Calculations on hexagonal MgIn2HfO6 in P-6m2 with DFT (PBE) yield a lattice parameter a of 3.544 angstrom, a lattice parameter c of 12.06 angstrom, a mass density of 6.689 g/cc and a mean distance to the closest neighbouring atom of 2.053 angstrom. With DFT (r2SCAN), we obtain for orthorhombic iron(II) selenate (FeSeO4) in Cmcm (remark: not the ground state) a net magnetic moment μ of 0.67 μ_B/atom. With Stillinger-Weber (force field), we obtain for Hg3Zn3SSe5 in P3m1 a c44 of 21.03 GPa, a Hill-averaged Poisson ratio of 0.329, an isotropic aggregate VP of 3.749 km/s, a shear sound speed (polycrystalline) of 1.893 km/s and a Debye characteristic temperature from elastic data of 216.7 K. With WC, we obtain for monoclinic Ru3AuAlB7 in Pm ((001) plane strained biaxially by -1%) a DOS near EF (about ±0.4 eV) of 0.262 states/eV per atom. With DFT (PBEsol), we obtain for orthorhombic calcium orthostannate (Ca2SnO4) in Pbam (+1.2% [100]/[010] shear strain) an E_strain of 0.421 meV/atom and a shear stress τ of 0.855 GPa. Calculations on trigonal ordered MoS0.5Se1.5 in P3m1 with DFT-LDA yield a cell volume per atom of 18.9 Å3/atom. With DFT (r2SCAN), we obtain for MgCrO3 in Pm-3m a cell volume per atom of 10.2 Å3/atom. With DFT (r2SCAN), we obtain for hexagonal TaNb5C6 in P-6 a formation energy of -0.21 eV/atom. Calculations on tetragonal ordered ZnSe0.8Te0.2 in I-4m2 with DFT (PBEsol) yield a cell volume per atom of 23.5 Å3/atom. With DFT (r2SCAN), we obtain for rhombohedral RbNi3Al8O17 in R3m a net magnetic moment μ of 0.10 μ_B/atom. Calculations on tetragonal BaPbHf2O6 in P4/mmm with DFT (PBEsol) yield a cell volume per atom of 14.1 Å3/atom. Calculations on half-Heusler VRuSb with DFT (PBE) yield a Voigt–Reuss–Hill shear modulus of 48.37 GPa, a Young's modulus E in the Hill approximation of 132.0 GPa, a c11 of 232.9 GPa, a c12 of 127.4 GPa and a c44 of 45.64 GPa. With EAM (force field), we obtain for orthorhombic Fe5Ni3 in C222 (remark: doubtful: it relaxed to a cell whose proportions differ from the given one's by over 8%) a cell volume per atom of 10.9 Å3/atom. With DFT (PBE), we obtain for a two-dimensional (2D) nanosheet of bismuth selenide (Bi2Se3) a conduction band minimum below the vacuum level of 5.11 eV. Calculations on tetragonal SnSrTi2O6 in P4mm with PBE+U (remark: doubtful) yield a me* of 0.79 mₑ. With PBE+U, we obtain for orthorhombic Cu4V2O7 in C222_1 a maximum site-projected spin moment of 0.000 μB. Calculations on orthorhombic ZrIrCo5Ge6 in Cmm2 with DFT (PBE) yield a DOS near EF (about ±0.4 eV) of 0.669 states/eV per atom. With DFT (r2SCAN), we obtain for ZrVS4 in P-6m2 a DOS near EF (about ±0.2 eV) of 0.164 states/eV per atom, a spin polarisation of the electronic states near the Fermi level of 28.97 % and a maximum site-projected spin moment of 1.042 μB. With DFT (r2SCAN), we obtain for monoclinic Y3Sc2Al3N8 in Cm (remark: doubtful) a hole effective mass (harmonic mean over directions) of 2.002 mₑ. With GW (G₀W₀@PBE), we obtain for HfSnS2Se2 in P3m1 a calculated Eg^dir of 1.963 eV. In experiments on TiCu (P4/nmm), the volume is 14.22 Å³/atom (diffraction). Calculations on γ-TiCu in P4/nmm with DFT (r2SCAN) yield a cell volume per atom of 14.2 Å3/atom. With DFT (PBEsol), we obtain for 10H-silicon carbide in P3m1 (-3.6% axial strain in the [0001] direction) a mean transverse strain ε_trans of 0.420 %. Calculations on monoclinic In2Ga3Al3N8 in Pm ((100) plane strained biaxially by -0.5%) with DFT (PBEsol) yield a cell volume per atom of 11.9 Å3/atom. With DFT (PBEsol), we obtain for monoclinic ordered Cd0.2Mg0.8O in Cm a formation energy of -2.34 eV/atom. With optB88-vdW, we obtain for trigonal CoPdNi in P3m1 a DOS near EF (about ±0.2 eV) of 1.202 states/eV per atom, a mean magnitude of the group velocity on the Fermi surface of 3.048 10⁵ m/s, a spin polarisation of the electronic states near the Fermi level of -72.46 % and a maximum site-projected spin moment of 1.777 μB. With GFN1-xTB (tight binding), we obtain for trigonal WMo3S7Te in P3m1 ((0001) plane strained biaxially by +1%) a cell volume per atom of 18.0 Å3/atom. With DFT (PBEsol), we obtain for rhombohedral ordered In0.6Ga0.4Sb in R3m ((0001) plane strained biaxially by -3%) a relative change in the (0001) interplanar spacing of 1.825 %. With r²SCAN+rVV10, we obtain for cubic MoCl6 in Im-3m (remark: doubtful) a hole effective mass (harmonic mean over directions) of 3.194 mₑ. Calculations on hexagonal ordered Si0.5Ge0.5 in P6_3/mmc with DFT (PBE) yield a DOS near EF (about ±0.2 eV) of 0.367 states/eV per atom, a Voigt–Reuss–Hill shear modulus of 26.77 GPa, a Young's modulus E in the Hill approximation of 71.41 GPa and a ΔE (vs. R-3m phase) of 331.3 meV/atom. With DFT (PBEsol), we obtain for monoclinic YGa3Al4N8 in Cm a cell volume per atom of 11.6 Å3/atom. Calculations on a two-dimensional (2D) nanosheet of hafnium diselenide (HfSe2) with DFT (PBEsol) yield a lowest zone-centre optic mode frequency (negative when imaginary) of 96.19 cm⁻¹. Calculations on RbCuInN2 in P-4m2 with PET-OMat-S (machine-learned potential) yield a c11 of 44.78 GPa, a c12 of 75.51 GPa, a c13 of 25.98 GPa, a c33 of 65.48 GPa and a c44 of 1.59 GPa.